According to HSE06, In1 Sc3 Se6 (R3, no. 146) has a calculated band gap of 1.70 eV.

According to r²SCAN, CuAu-ordered CuInS2 (P-4m2) has a formation energy of -0.64 eV/atom. Experiment gives CuInS2 (I-42d) a formation enthalpy of -221.7 kJ/mol, or -0.5744 eV/atom.

At the the Bethe-Salpeter equation (on r2SCAN's bands) level, hexagonal Sm(OH)3 shows a binding energy of the lowest singlet exciton by the Bethe-Salpeter equation of 0.655 eV, a best-polarised oscillator strength of the first bright exciton of 3.7 per nm³, a total oscillator strength of the first bright exciton of 1.24 per nm³, a separation of the lowest singlet from the first that isn't dark of 0.000 meV and a height of the first bright exciton above the lowest singlet of 0.000 meV.

At the r2SCAN+rVV10, from the Fermi surface level, Bi1 Ga1 Sn1 (I4mm, no. 107) shows a mean plasma frequency of 9.00 eV.

At the r²SCAN level, RuAsTe (P21/c) shows a lattice thermal conductivity along a at 300 K by the Boltzmann equation in r2SCAN of 21.42 W/(m K), a lattice thermal conductivity along b at 300 K by the Boltzmann equation in r2SCAN of 22.78 W/(m K), a lattice thermal conductivity along c at 300 K by the Boltzmann equation in r2SCAN of 23.60 W/(m K), a free path beyond which half of the heat is carried at 300 K by the Boltzmann equation in r2SCAN of 83.1 nm, a mean lattice thermal conductivity with one isotope of each element at 300 K by the Boltzmann equation in r2SCAN of 24.31 W/(m K) and a share of the heat-carrying phonons' scattering that is by four-phonon collisions at 300 K by the Boltzmann equation in r2SCAN of 3.1 %.

At the HSE06 level, silver orthovanadate (Ag3VO4) (C2/c, no. 15) shows a calculated least direct gap of 2.42 eV.

According to r2SCAN+rVV10, AgMgGaSe3 (Cm) has a lattice thermal conductivity along a at 300 K by the Boltzmann equation in r2SCAN of 1.20 W/(m K), a lattice thermal conductivity along b at 300 K by the Boltzmann equation in r2SCAN of 2.04 W/(m K), a lattice thermal conductivity along c at 300 K by the Boltzmann equation in r2SCAN of 1.08 W/(m K), a free path beyond which half of the heat is carried at 300 K by the Boltzmann equation in r2SCAN of 13.7 nm, a mean lattice thermal conductivity with one isotope of each element at 300 K by the Boltzmann equation in r2SCAN of 1.49 W/(m K) and a share of the heat-carrying phonons' scattering that is by four-phonon collisions at 300 K by the Boltzmann equation in r2SCAN of 33.0 %.

According to r²SCAN, Ni7 Ti6 (R-3m, no. 166) has a formation energy of -0.36 eV/atom.